Crystal & Symmetry & System & Functional & Remark & Result & experimental value \\
\hline
WGeSi & I4mm & +3% biaxial strain in the (001) plane & GGA-PBEsol & - & DOS near E_F (about ±0.2 eV) 0.138 states/eV per atom; elastic strain energy 35.45 meV atom⁻¹; mean in-plane normal stress in the tension-positive convention 12.71 GPa & - \\
Ag₄CuPdIn₂ & Pmm2, No. 25 & - & WC & - & DOS near E_F (about ±0.2 eV) 0.329 states/eV per atom & - \\
GeSiCSn & Pmm2 & - & AM05 & - & DOS near E_F (about ±0.2 eV) 0.297 states/eV per atom; avg. Fermi velocity v_F 8.048 10⁵ m/s & - \\
CdSnSe₂ & P4mm, No. 99 & - & rVV10 & - & DOS near E_F (about ±0.2 eV) 0.195 states/eV per atom; avg. Fermi velocity v_F 4.587 10⁵ m/s & - \\
ZrMoN2 & P-3m1 & +2% uniaxial strain along [1-100], other dimensions held & GGA-PBE & - & DOS near E_F (about ±0.2 eV) 0.358 states/eV per atom; avg. Fermi velocity v_F 3.306 10⁵ m/s; elastic strain energy 5.867 meV atom⁻¹; axial stress under uniaxial loading (tensile positive) 8.525 GPa & - \\
SbInSeTe₂ & R3m, No. 160 & lattice parameters set to SbGaSeTe₂ values & PBE+D3(BJ) & - & DOS near E_F (about ±0.2 eV) 0.135 states/eV per atom & - \\
InBSb₂ & P-4m2, No. 115 & - & PBEsol+SOC & doubtful & DOS near E_F (about ±0.2 eV) 0.124 states/eV per atom & - \\
LiAuB₂C₂ & P-3m1, No. 164 & - & rev-vdW-DF2 & - & DOS near E_F (about ±0.2 eV) 0.267 states/eV per atom & - \\
HfNb4N5 & I4/mmm & at 3 GPa & PW91 & - & DOS near E_F (about ±0.2 eV) 0.374 states/eV per atom & - \\
AgScOSe & Pmm2, No. 25 & lattice parameters set to AgAlOSe values & DFT-LDA & doubtful & DOS near E_F (about ±0.2 eV) 0.214 states/eV per atom & - \\
GeGa₂Te₄ & R-3m, No. 166 & - & r2SCAN+rVV10 & - & DOS near E_F (about ±0.2 eV) 0.340 states/eV per atom & - \\
Ta3Ge2Si4 & C2 & -2% uniaxial strain along [100] & GGA-PBE & - & DOS near E_F (about ±0.2 eV) 0.389 states/eV per atom; elastic strain energy 6.266 meV atom⁻¹; axial stress under uniaxial loading (tensile positive) -6.602 GPa & - \\
Ni₃Cu₃Sn₂ & P-6m2, No. 187 & +4.5% [11-20]/[1-100] shear strain & DFT-LDA & - & DOS near E_F (about ±0.2 eV) 0.511 states/eV per atom; elastic strain energy 4.181 meV atom⁻¹; shear stress σ_s 2.392 GPa & - \\
NbWO₄ & I-4m2, No. 119 & uniaxial strain ε = +2.25% along [100] & GGA-PBEsol & - & DOS near E_F (about ±0.2 eV) 0.234 states/eV per atom & - \\
ordered W₀.₅Mo₀.₅PI & P-6m2, No. 187 & - & DFT-LDA & - & DOS near E_F (about ±0.2 eV) 0.775 states/eV per atom & - \\
IrNi3Si4 & Pm & - & DFT-LDA & - & DOS near E_F (about ±0.2 eV) 0.270 states/eV per atom & - \\
Rh₂Cu & I4/mcm, No. 140 & - & LDA (VWN) & - & DOS near E_F (about ±0.2 eV) 2.115 states/eV per atom; electron spin polarization in an energy window around E_F 6.50 %; largest on-site spin moment 0.218 Bohr magnetons & - \\
SrHfNi2Ga2 & Imm2 & at 0.5 GPa & optB88-vdW & - & DOS near E_F (about ±0.2 eV) 0.686 states/eV per atom & - \\
ZrSn₂STe₄Se & - & freestanding sheet & GGA-PBEsol & - & DOS near E_F (about ±0.2 eV) 0.255 states/eV per atom & - \\
Fe3Co2Ni & P-3m1 & - & WC & - & DOS near E_F (about ±0.2 eV) 1.223 states/eV per atom; electron spin polarization in an energy window around E_F -76.24 %; largest on-site spin moment 2.714 Bohr magnetons & - \\
PbWS₂Te₂ & P3m1, No. 156 & - & DFT-LDA & - & DOS near E_F (about ±0.2 eV) 0.580 states/eV per atom & - \\
NiPt & R-3m, No. 166 & - & GGA-PBEsol & - & DOS near E_F (about ±0.2 eV) 1.464 states/eV per atom; avg. Fermi velocity v_F 3.358 10⁵ m/s; electron spin polarization in an energy window around E_F -65.01 %; largest on-site spin moment 0.819 Bohr magnetons & Ni0.5Pt0.5 (alloy, Fm-3m): ordered moment = 0.28 μB (for Ni, magnetic diffuse neutron scattering) \\
InAsS₄ & - & freestanding sheet, in-plane ε_xx = ε_yy = +2% & GGA-PBE & doubtful: the average over energy may be far from the value at the Fermi level itself, and can even change the other way & DOS near E_F (about ±0.2 eV) 0.394 states/eV per atom & - \\
HfNbN₂ & C2/m, No. 12 & - & MS2 & - & DOS near E_F (about ±0.2 eV) 0.216 states/eV per atom & - \\
ZrMoRuAu & F-43m & at 2 GPa & GGA-PBE & - & DOS near E_F (about ±0.2 eV) 1.276 states/eV per atom; avg. Fermi velocity v_F 2.146 10⁵ m/s & - \\
Hf₂Nb₂CN₃ & Pm, No. 6 & - & r²SCAN & - & DOS near E_F (about ±0.2 eV) 0.251 states/eV per atom & - \\
Ir₂PtPdSi₄ & Pm, No. 6 & - & GGA-PBEsol & - & DOS near E_F (about ±0.2 eV) 0.151 states/eV per atom & - \\
Cs2PbBrI5 & I4mm & - & PW91 & - & DOS near E_F (about ±0.2 eV) 0.323 states/eV per atom & - \\
ordered NiSe₀.₅S₀.₅ & P-6m2, No. 187 & uniaxial strain ε = +3% along [1-100] & AM05 & - & DOS near E_F (about ±0.2 eV) 0.651 states/eV per atom; avg. Fermi velocity v_F 3.553 10⁵ m/s & - \\
AuNiO2 & P-4m2 & - & GGA-PBEsol & - & DOS near E_F (about ±0.2 eV) 0.652 states/eV per atom & - \\
Ru₂Co₂PtAl₅ & P4mm, No. 99 & uniaxial strain ε = -2.4% along [001] & GGA-PBE & - & DOS near E_F (about ±0.2 eV) 0.449 states/eV per atom; electron spin polarization in an energy window around E_F 2.44 %; largest on-site spin moment 0.370 Bohr magnetons; elastic strain energy 6.331 meV atom⁻¹; axial stress under uniaxial loading (tensile positive) -6.383 GPa & - \\
Hf3CN2 & P-3m1 & -1% uniaxial strain along [0001] & GGA-PBE & - & DOS near E_F (about ±0.2 eV) 0.258 states/eV per atom & - \\